tetragonal LuCdSn2 [#129]
functional: HISS+SOC
calculated energy gap: 0.00 eV

Na6CrFeSi2C2O14 [Pm], +1.5% shear strain between [010] and [100]
functional: MN12-SX
remark: not the ground state
calculated energy gap: 4.21 eV

tetragonal Ni8Ga [#139]
functional: HSE06
remark: doubtful: the cell isn't fully relaxed
calculated energy gap: 0.00 eV

CTe2 [Pnma]
functional: HSE06+D3(BJ)
calculated energy gap: 1.21 eV

rhombohedral lithium indium oxide [#166]
functional: HSE06
calculated energy gap: 3.36 eV
experiment: LiInO2 (I41/amd): optical gap 4.0 eV (from a Tauc plot, at an unstated temperature, by diffuse reflectance, on a powder)

Y6ScAlN8 [P2/m]
functional: SOGGA11-X
calculated energy gap: 2.88 eV

cubic TaCo2 [#227], under biaxial strain of -0.75% in the (001) plane
functional: HISS
calculated energy gap: 0.00 eV

YRu [Pm-3m], -2.25% uniaxial strain along [111], other dimensions held
functional: PBEsol
calculated energy gap: 0.00 eV

tetragonal CaNi2AlGa [#119]
functional: HSEsol
calculated energy gap: 0.00 eV

monoclinic C6Br6 [#14], under biaxial strain of +1.5% in the (100) plane
functional: HSE06+D3
calculated energy gap: 3.63 eV

triclinic HfNbTaTiC4 [#2], -2.4% biaxial (100) strain at constant perpendicular cell length
functional: HSE06
calculated energy gap: 0.00 eV

tetragonal Rh4CuAl5 [#123], under biaxial strain of -2.4% in the (001) plane
functional: LAK
calculated energy gap: 0.00 eV

tetragonal TiIr, uniaxial strain ∥ [110]: +1.6%
functional: LDA
calculated energy gap: 0.00 eV
experiment: unstrained TiIr (phase not stated): band gap 0 eV (a metal, no gap)

monoclinic MgBe3Ge4P8 [#5], under biaxial strain of -1.5% in the (001) plane
functional: HSE06
calculated energy gap: 1.62 eV

rhombohedral NiAgCu5 [#160], under biaxial strain of +1% in the (0001) plane
functional: HSE06
calculated energy gap: 0.00 eV

orthorhombic CaVO3 [#62]
functional: PBEsol
calculated energy gap: 0.00 eV